Computed values

- Al1 H3 (Cmcm, orthorhombic): HSE calculated largest energy gap near the Fermi level 4.254 eV, calculated E_gap (HOMO-LUMO) 4.254 eV [measured: Al1 H3 (R-3c): optical gap = 3.72 eV (powder, UV-vis diffuse reflectance absorption edge)]
- Mg2Zn3Al2, (010) film, about 10 Å thick (on the ordered crystal's own axes): HSE calculated band-gap energy 0.0 eV
- Cu1 Ge1 P1 S1 (R3m, rhombohedral), (11-20) surface plane, 3.7 Å film: SOGGA (remark: doubtful: it includes the strain energy of another functional's geometry) surface energy 0.6 J/m^2
- Hf1 S3 Se3 Zr2 (R3, rhombohedral): HSE06+D3 electron effective mass 0.58 m_e
- Ag1 Cr1 O8 Sc1 W1 (I-4m2, tetragonal): HSE ΔE_mix vs. I-4m2 ScAgCr2O8 and I-4m2 ScAgW2O8 39.84 meV/atom
- L12 Pt3Sn, Sn-site Y (Y_Sn), 1 in 8: r²SCAN unit-cell parameter a 4.034 angstrom, ⟨d⟩ from the doped site to its 12 NNs 2.875 angstrom, volume change per atom 0.655 %
- Be1 Te4 Zn3 (P-4m2, tetragonal), Te-site Se (Se_Te) (next to 2 Be and 2 Zn), 1 in 16: HSE calculated largest energy gap near the Fermi level 2.503 eV, calculated E_gap (HOMO-LUMO) 2.503 eV
- ScAuIn, (11-20) film, about 9 Å thick, with Ga for the outermost In: GGA-PBEsol E_vac − EF 4.2 eV
- As6 Ga7 Sb1 (Cm, monoclinic), neutral Ga vacancy (V_Ga) (site 2 of 7), 42-atom cell: SCAN0 (remark: doubtful: the step to a band edge, which was taken from another method's bands, may not hold here) calculated E_gap (HOMO-LUMO) 0.000 eV
- beta-NiMn, Mn-site Zn (Zn_Mn), 25% Zn: WC N(E) within ~0.4 eV of EF 0.735 states/eV per atom, spin polarization near the Fermi level -30.58 %, net spin magnetization integrated over the cell 12.95 μB, maximum local spin moment 3.319 μB
- Cl3 F1 Rb2 V1 (Immm, orthorhombic), (100) surface plane, 6.3 Å film: HISS (remark: not the ground state) magnetic moment per atom 0.4 μB per atom
- Nb1 Ni2 Zn3 (P4/mmm, tetragonal), Ni-site Pt (Pt_Ni), 1 in 8: MS-B86bl N(E) within ~0.4 eV of EF 0.519 states/eV per atom